compound  space group  system  measured  functional  calculated band gap [eV]
ZrPbCa₂O₆  R-3, #148  -  -  HSE06  3.5
RuAlO₄  I4₁md, #109  -  -  r²SCAN  0.1
LuRbO₂  R-3m, #166  -  -  an optimally tuned hybrid with spin-orbit coupling  6.0
Ba₂As₂O₇  C2/c, #15  -  -  DD-r2SCANH with spin-orbit coupling  7.6
Ga₂MgGeP₄  Pmn2₁, #31  start: r²SCAN  -  GW (G0W0@r2SCAN)  2.2
TaAsO4  Cc  -  -  HSE06  4.1
SnTlK₃S₄  P-43n, #218  -  -  HSE06  3.2
AlAuSr  P-6m2, #187  -  -  r²SCAN  0.0
In₃AsSe₆  P-1, #2  -  -  HSE06+D3  1.0
GaBiO₄  Cmmm, #65  -  -  r²SCAN  0.0
KNaBaBi3ReO13  P-3  -  -  HSE06  2.7
Ta₂SrBaO₄N₂  Cmc2₁, #36  -  Ta2SrBaO4N2 (alloy, Pm-3m): band gap = 1.95 eV (diffuse reflectance)  HSE06  1.8